With LDA, we obtain for HfZrO4 (Pc) (-1% uniaxial strain along [010]) a calculated band gap of 3.88 eV. With PBE, we obtain for alpha-gallium(III) oxide (R-3c) (remark: doubtful: it includes the strain energy of another functional's geometry) a formation energy of -1.78 eV per atom. Measurements on Ga2O3 (C2/m) find a formation enthalpy of -1080 kJ/mol (298 K). With GFN1-xTB (tight binding), we obtain for a 2D sheet of MoSSe (+3% biaxial strain in its plane) a lowest optical phonon at the zone centre (negative if imaginary) of 96.22 cm⁻¹. With PBE, we obtain for SnFe<sub>2</sub>PbO<sub>6</sub> (P4/mmm) a density of 7.716 g/cm³, a mean distance to the nearest neighbour of 2.081 Å, a lattice constant a of 3.858 Å, a lattice constant c of 7.715 Å and a mean distance from the Fe site to its 6 nearest neighbours of 1.929 Å. Calculations on Pt2Mo-type MoNi2 (Immm) (+1% biaxial strain in the (001) plane) with PET-MAD-S 1.6 (machine-learned potential) yield an energy relative to the unstrained cell of 3.145 meV/atom and a mean in-plane stress, positive in tension of 4.171 GPa. Calculations on HgGa2S4 (Ama2) (+2.4% biaxial strain in the (001) plane) with HSE06@PBE yield a calculated band gap of 1.58 eV. Experimentally, unstrained HgGa2S4 (I-4) has a band gap of 2.84 eV. With RPBE, we obtain for Sc<sub>2</sub>O<sub>2</sub>S (scandium oxysulfide) (I4/mmm) a formation energy of -2.71 eV per atom. When Sc2O2S (hexagonal, P63/mmc) is measured, the formation enthalpy is -1828 kJ/mol (298 K). With HSE06@PBE, we obtain for a 2D sheet of GaInSe<sub>2</sub> (remark: doubtful) an ionization energy of 6.29 eV. Calculations on Zn<sub>3</sub>Hg<sub>3</sub>TeS<sub>2</sub>Se<sub>3</sub> (P31m) with Stillinger-Weber (force field) yield a bulk modulus of 66 GPa. Calculations on Cu (copper) with SevenNet-0 (machine-learned potential) yield a volume of 11.8 Å³ per atom. As measured, Cu (Fm-3m) has a volume of 11.81 Å³/atom (diffraction). With MACE-MPA-0 (machine-learned potential), we obtain for LiBO<sub>2</sub> (lithium metaborate) (I-42d) a formation energy of -2.52 eV per atom. In the lab, LiBO2 (P21/c) shows a formation enthalpy of -1022 kJ/mol (at 298 K). Calculations on Mg3Zn5O8 (Cm) with PBEsol yield a shortest distance from Zn to its first shell of neighbours of 1.964 Å and a longest distance from Zn to its first shell of neighbours of 1.994 Å.